Computed values

1. WMoSe4 [Pmma]: HSEsol calculated band gap 1.23 eV [experiment: Mo0.5W0.5Se2 (monolayer, P63/mmc): optical gap 1.65 eV (monolayer, 12 K, photoluminescence)]
2. Bi2Te3 (bismuth(III) telluride) [R-3m], two-dimensional structure, thickness of 2 layers: HSE06@PBE calculated band gap 0.85 eV [experiment: Bi2Te3 (R-3m): band gap 0.1 eV (film, 2 layers, Scanning tunnelling spectroscopy)]